compound	space group	case	theory	remark	work function [eV]	observed
VFe	Pm-3m	(110) surface, 12.2 Å film	DFT (PBE)	doubtful	4.5	-
indium (In)	-	thin film exposing the (001) face, ca. 13 Å thick	DFT (PBE)	-	3.8	-
L12 TaCo3	-	(111) slab, 4.1-Å-thick slab	DFT (PBE)	-	4.7	-
petříčekite (copper diselenide)	-	(100) slab, 12.5-Å-thick slab	DFT (PBEsol)	-	5.0	-
FeSi-type osmium monosilicide	No. 198	(001) slab, 7.1-Å-thick slab	DFT (r2SCAN)	-	4.9	-
Zr2Fe	I4/mcm	(101) surface, 8.3 Å film	DFT (PBEsol)	-	3.8	-
SrCu2Sb2 (strontium copper antimonide)	No. 129	(100) slab, 4.5-Å-thick slab	DFT (r2SCAN)	-	3.9	-
Cu3Au-type La3In	-	(111) slab, 8.8-Å-thick slab	DFT (PBE)	-	3.1	-
YIr2Si2	I4/mmm	(100) surface, 10.0 Å film	DFT (LDA)	-	4.7	-
L12 MnNi3	-	(111) slab, 4.0-Å-thick slab	DFT (PBEsol)	-	4.9	-
TiS2	P-3m1	sheet, 1 layer	PBE+D3(BJ)	-	5.7	-
orthorhombic tungsten telluride	-	2D sheet, 2 layers thick	DFT (LDA)	-	4.6	WTe2 (Pmn21): work function 4.9 eV ((001) face, laser ARPES)
intermetallic MoAl12	No. 204	(001) slab, 3.8-Å-thick slab	DFT (PBE)	-	4.2	-
TiMoN2	P-6m2	(11-20) surface, 4.3 Å film	DFT (PBEsol)	-	3.9	-
ThRhAl	P-62m	(10-10) surface, 12.3 Å film	DFT (PBEsol)	-	3.0	-
NaNbSe2	P63/mmc	(11-20) surface, 3.5 Å film	DFT (PBEsol)	doubtful	4.0	-
intermetallic CoNiCu2Al6	No. 156	(11-20) slab, 4.0-Å-thick slab	DFT (PBEsol)	-	4.6	-
CoPt2NiSi2 (cobalt platinum nickel silicide)	No. 160	(11-20) slab, 5.8-Å-thick slab	DFT (LDA)	-	5.1	-
rock-salt HfC	Fm-3m	(001) surface, 18.4 Å film	DFT (PBEsol)	-	4.2	HfC (Fm-3m): work function 3.47 eV (298 K)
FeB-type YNi	-	(010) slab, 4.1-Å-thick slab	DFT (PBEsol)	doubtful	3.2	-
B2 ruthenium aluminide	-	(110) slab, 8.5-Å-thick slab	DFT (r2SCAN)	-	4.7	-
antifluorite diiridium phosphide	-	(111) slab, 6.5-Å-thick slab	rev-vdW-DF2	-	5.2	-
hcp copper	-	(0001) slab, 4.1-Å-thick slab	DFT (PBEsol)	-	4.8	Cu (fcc, Fm-3m): work function 4.6 eV
In2BAlN4	No. 82	(100) slab, 6.8-Å-thick slab	DFT (PBEsol)	doubtful	5.0	-
thallium monoselenide (TlSe)	No. 194	(10-10) slab, 9.0-Å-thick slab	PBE+D3(BJ)	-	4.8	-
intermetallic Cr2Tl	No. 139	(100) slab, 6.1-Å-thick slab	DFT (PBE)	doubtful	4.3	-
niobium mononitride (NbN)	-	thin film exposing the (10-10) face, thickness ≈ 8 Å, Ta substituted for the outermost Nb	DFT (PBE)	-	4.0	-
HfPdSi (hafnium palladium silicide)	No. 62	(001) slab, 7.6-Å-thick slab	DFT (PBE)	-	3.9	-
Co3B	Pnma	(100) surface, 7.6 Å film	DFT (LDA)	-	4.9	-
intermetallic Ru2CoSn	No. 225	(110) slab, 4.3-Å-thick slab	DFT (PBE)	-	4.5	-
titanium aluminide (TiAl)	No. 12	(010) slab, 4.4-Å-thick slab	DFT (PBEsol)	-	3.6	-
FeNiB2 (iron nickel boride)	No. 26	(010) slab, 11.7-Å-thick slab	DFT (r2SCAN)	doubtful	4.9	-